Calculated properties

optB88-vdW gives CuCl (space group Fm-3m) a mean atomic volume of 17.0 Å^3/atom. Experiment gives CuCl (P63mc) a volume of 21.25 Å³/atom (diffraction).
r²SCAN predicts that a two-dimensional structure of O3Sn2Zn (remark: doubtful: it relaxed to a cell whose proportions differ from the given one's by over 8%) has an ionisation energy of 5.48 eV.
MACE-MPA-0 (machine-learned potential) gives LiPt (space group Pm-3m, no. 221) a K_0 of 105 GPa.
LDA gives wurtzite SeZn (space group P6_3mc, no. 186) a mean atomic volume of 21.6 Å^3/atom. When it is measured, the volume is 22.39 Å³/atom (diffraction).
LDA predicts that GeSn (space group Fm-3m, no. 225) has a mean atomic volume of 22.5 Å^3/atom.
PBE gives AlAs3Ga2In3P3 (space group P31m, no. 157) (+1% biaxial strain in the (0001) plane) a lattice parameter a of 7.198 Å, a c of 13.59 Å, a ρ of 4.511 g/cc, a mean NN distance of 2.514 Å, a shortest P nearest-neighbour distance of 2.490 Å and a maximum first-shell bond length around phosphorus of 2.588 Å.
r²SCAN gives Ca2BiNbO6 (space group Amm2) a mean atomic volume of 21.0 Å^3/atom.
PBEsol predicts that Cd2Pb3S4Se (space group R3m, no. 160) has a ΔH_f of -0.57 eV/atom.
PET-MAD-S 1.6 (machine-learned potential) gives WMo3 (space group P2/m) (+1.5% biaxial strain in the (001) plane) a mean atomic volume of 16.2 Å^3/atom.
HSE06 predicts that LaScTa2S8 (space group Cm) has a computed energy band gap of 1.49 eV.
rev-vdW-DF2 predicts that S3Se4Sn4Te (space group P3m1, no. 156) has a DOS within ~0.4 eV of E_F of 0.450 states/eV per atom.
PBEsol gives a two-dimensional structure of AlHO2 (+2.4% uniaxial strain in its plane, at right angles to a shortest lattice vector) a lattice parameter a of 2.876 Å, a b lattice parameter of 3.763 Å, a height difference Δz between the highest and lowest atoms of 5.258 Å, a maximum first-shell bond length around oxygen of 1.956 Å and a transverse in-plane strain ε_trans of -0.493 %.